First-principles data

When CuNiVMg3 in F-43m, no. 216 (j: 0.32, double counting: fixed, bands: r2scan, kelvin: 600) is calculated with r2SCAN+DMFT at 600 K with J = 0.32 eV and a fixed double counting, the magnetic-ion contribution to the states at the poorer edge of the DMFT gap (0 if there is no gap or a wide band sets it) is 0.00 %.
When BiCu(CO3)2 in P-1 is calculated with r2SCAN+rVV10, the theoretical minimum direct band gap is 1.34 eV.
When AsF5 in I4/m is calculated with r2SCAN+rVV10, the bulk elastic modulus is 28 GPa.
We ran r2SCAN+rVV10 on Zn2GaO3(NO3) in Ima2 and found that its volumetric mass density is 4.47 g/cc, its ΔE vs. competing phases is 78 meV atom⁻¹ and its cohesive energy is 4.10 eV atom⁻¹.
We ran r2SCAN on ZrTiMoMn3 in P63mc and found that its magnetization M is 0.00 μB/atom.
When AgHfVO5 in P-3 (no spin) is calculated with r2SCAN+U, the volume per atom is 16.4 Å^3/atom.
We ran HSE06 on Bi2Cd2Mn3In2Ga2Te8 in Pmm2 and found that its theoretical Eg is 0.79 eV.
Measurements on Cu0.5Fe2.5O4 (alloy, Fd-3m) find a saturation moment per atom of 0.7 μB (saturation magnetization at 10 K). We ran r2SCAN+U on Fe5CuO8 in F-43m, no. 216 and found that its maximum local moment m_max is 3.92 μB, its saturation magnetization is 1.17 T and its energy of the lowest non-ferromagnetic order relative to the ferromagnetic state is -100 meV per magnetic atom.
When Ni2O3H2 in R-3m, no. 166 is calculated with r2SCAN+U+rVV10, the energy cost of exfoliation per unit area (ΔE_exf) is 44.0 meV/Å².
We ran r2SCAN+rVV10 on ScSiBi4 in P4/nmm, no. 129 and found that its volumetric mass density is 8.71 g/cc, its ΔE vs. competing phases is 219 meV atom⁻¹, its cohesive energy is 3.28 eV atom⁻¹ and its density of states at the Fermi energy is 0.50 per eV per atom.
We ran r2SCAN on pyrochlore NaSbO3(111) surface and found that its surface energy σ is 1.32 J/m2.
When MgSnN2 in Pna21 is calculated with HSEsol, the magnetization M is 0.00 μB/atom.